Simulation summary

GGA-PBEsol predicts that a phosphorus substitutional on oxygen in hexagonal delafossite ScCuO2 (dopant: P, 6.25%) has a lattice constant a of 3.217 Å, a lattice constant c of 11.29 Å, a mean distance from the doped site to its nearest neighbour of 2.132 Å and a change in volume per atom of 0.567 %.
GGA-PBEsol predicts that a manganese substitutional on molybdenum in gamma-MoC (P-6m2) (dopant: Mn, 5.56%) has a lattice constant a of 2.882 Å, a lattice constant c of 2.795 Å, a mean distance from the doped site to its 6 nearest neighbours of 2.127 Å and a change in volume per atom of -1.198 %.
GGA-PBEsol gives Y2CoAgBi2 (R3m) a lattice constant a of 4.645 Å, a lattice constant c of 22.68 Å, a density of 8.964 g/cm³, a mean distance to the nearest neighbour of 2.739 Å and a shortest distance between two atoms of 2.588 Å.
LDA gives Te substituting for As (next to 1 Ga and 3 In) in InGa2As2Sb (P3m1) (12.5% Te) a lattice constant a of 4.222 Å, a lattice constant c of 10.34 Å, a mean distance from the doped site to its 4 nearest neighbours of 2.787 Å and a change in volume per atom of 2.974 %.
GGA-PBE predicts that a carbon substitutional on nitrogen in rocksalt HfN (substituted fraction x = 1/16) has a lattice constant a of 4.542 Å, a mean distance from the doped site to its 6 nearest neighbours of 2.252 Å and a change in volume per atom of 0.479 %.
GGA-PBEsol predicts that a mercury substitutional on silver in ordered AgCl0.5Br0.5 (R-3m) (substituted fraction x = 1/14) has a lattice constant a of 3.971 Å, a lattice constant c of 19.20 Å, a mean distance from the doped site to its 6 nearest neighbours of 2.995 Å and a change in volume per atom of 1.664 %.
GGA-PBEsol predicts that InScAl4N6 (P3m1) has a lattice constant a of 3.237 Å and a lattice constant c of 15.69 Å.
GGA-PBEsol predicts that Fe substituting for Si (site 4 of 7) in SnSi7C6Ge2 (Pm) (1 in 14) has a lattice constant a of 5.844 Å, a lattice constant b of 3.181 Å, a lattice constant c of 11.36 Å, a mean distance from the doped site to its 2 nearest neighbours of 1.989 Å and a change in volume per atom of -0.656 %.
GGA-PBEsol gives TiVSi4 (F222) a lattice constant a of 4.652 Å, a lattice constant b of 8.038 Å, a lattice constant c of 8.397 Å, a density of 4.467 g/cm³, a mean distance to the nearest neighbour of 2.483 Å and a mean distance from V to its 10 nearest neighbours of 2.611 Å.
GGA-PBEsol gives a gallium substitutional on copper in CuTi2S4 (I41/amd) (substituted fraction x = 1/4) a lattice constant a of 7.010 Å, a lattice constant c of 9.908 Å, a mean distance from the doped site to its 4 nearest neighbours of 2.266 Å and a change in volume per atom of 1.147 %.
GGA-PBEsol predicts that Sn3N4 (P31c) has a lattice constant a of 9.106 Å and a lattice constant c of 6.591 Å.
r²SCAN predicts that an indium substitutional on gallium (site 1 of 3) in Ga5Al2Sb7 (Imm2) (substituted fraction x = 1/10) has a lattice constant a of 4.372 Å, a lattice constant b of 30.57 Å, a lattice constant c of 6.164 Å, a mean distance from the doped site to its 4 nearest neighbours of 2.802 Å and a change in volume per atom of 1.418 %.
LDA predicts that Co2C (Pnnm) has a lattice constant a of 4.255 Å, a lattice constant b of 4.287 Å, a lattice constant c of 2.828 Å, a density of 8.361 g/cm³, a mean distance to the nearest neighbour of 1.865 Å and a shortest distance between two atoms of 1.865 Å. As measured, it has a = 4.447, b = 4.371, c = 2.897 Å (X-ray powder diffraction, on the paper's own axes) and a density of 7.76 g/cm³.
r²SCAN gives a scandium substitutional on chromium in rutile CrO2 (P42/mnm) (substituted fraction x = 1/8) a lattice constant a of 4.467 Å, a lattice constant c of 2.939 Å, a mean distance from the doped site to its 6 nearest neighbours of 2.048 Å and a change in volume per atom of 2.962 %.
LDA predicts that PrFe2GaSb (I4mm) (remark: doubtful) has a lattice constant a of 4.147 Å, a lattice constant c of 10.24 Å, a density of 8.372 g/cm³, a mean distance to the nearest neighbour of 2.510 Å and a shortest distance between two atoms of 2.328 Å.
GGA-PBE gives a niobium substitutional on titanium in ordered Hf1.5Ti0.5N (Cc) (substituted fraction x = 1/6) a lattice constant a of 6.390 Å, a lattice constant b of 10.82 Å, a lattice constant c of 6.055 Å, a mean distance from the doped site to its 3 nearest neighbours of 2.200 Å and a change in volume per atom of 0.183 %.